1. Ba2AuGaO4 in P4/mmm: DFT (PBE) DOS within ~0.2 eV of EF 0.148 states/eV per atom
2. SnGeSSe3, 2D sheet: revPBE (remark: doubtful) ionization potential 5.89 eV
3. Pd2GeSi in Pmn21, (001)-plane biaxial strain: +0.75%: r2SCAN meta-GGA longest Ge–neighbour distance in the first coordination sphere 2.896 Å, εzz (z normal to the (001) plane) -0.739 %
4. Sn2PbSi in R3m, -1% uniaxial strain along [0001]: r2SCAN meta-GGA cell length a 4.532 Å, length of lattice vector c 21.94 Å, volumetric mass density 6.035 g/cm3, average nearest-neighbor distance 2.681 Å, shortest Pb–X distance (X in the first shell) 2.740 Å, longest Pb–neighbour distance in the first coordination sphere 2.904 Å
5. elemental tin in Pm-3m: DFT (PBE) volumetric mass density 6.726 g/cm3, average nearest-neighbor distance 3.083 Å, cell length a 3.083 Å, average distance from the Sn site to its 6 nearest neighbors 3.083 Å [measured: Sn (β (white), I41/amd): density 7.31 g/cm³ (293 K)]
6. Pt2PdNiGe4 in Pm, -4.5% [001] uniaxial strain: DFT (PBEsol) DOS within ~0.2 eV of EF 0.259 states/eV per atom, strain energy Es 13.38 meV per atom, uniaxial stress (tension positive) -5.981 GPa
7. LuAuGe in P63mc, -1% [0001] uniaxial strain: DFT (PBE) cell length a 4.457 Å, length of lattice vector c 7.099 Å, volumetric mass density 12.09 g/cm3, average nearest-neighbor distance 2.752 Å, shortest Lu–X distance (X in the first shell) 2.943 Å, longest Lu–neighbour distance in the first coordination sphere 3.549 Å [measured: unstrained LuAuGe (P63mc): a = 4.377, c = 7.117 Å (single crystal, 295 K, single-crystal X-ray diffraction)]
8. Ba2PCl in R-3m, +1.5% [1-100] uniaxial strain: DFT (PBEsol) calculated Eg (direct) 0.894 eV
9. InGaP2 in P-4m2, at the lattice parameters of InGaAs2: WC calculated Eg (direct) 0.194 eV [measured: unstrained Ga0.5In0.5P (alloy, F-43m): band gap 1.85 eV (direct)]
10. iron orthotantalate in P21/c: DFT (PBE) calculated Eg (direct) 0.595 eV
11. GaBNSb in P-6m2: PBE+D3(BJ) elastic stiffness constant C44 10.24 GPa
12. HfZr3O8 in R-3m, 7.5 GPa: MACE-MPA-0+D3(BJ) (machine-learned potential) volume 10.8 A^3/atom